First-principles data

| crystal | symmetry | case | measured | method | remark | result |
|---|---|---|---|---|---|---|
| wurtzite aluminium antimonide | - | -2.25% equibiaxial strain in (10-10) | - | DFT (LDA) | - | lowest optical phonon at the zone centre (negative if imaginary) 41.61 cm⁻¹ |
| HfSeTe | - | two-dimensional structure | - | DFT-HSE06 | doubtful: this k-mesh is coarse for a metal | electron affinity 4.56 eV |
| Na3CuO3 | P42/mnm, No. 136 | +0.75% equibiaxial strain in (110) | unstrained Na3CuO3 (Cmce): volume = 12.85 Å³/atom (diffraction) | SevenNet-0 (machine-learned potential) | - | volume 13.9 Å³ per atom |
| thallium tetrafluoroaluminate | I4/mcm, No. 140 | -0.75% equibiaxial strain in (110) | - | DFT-PBEsol | - | strain normal to the (110) plane 0.143 % |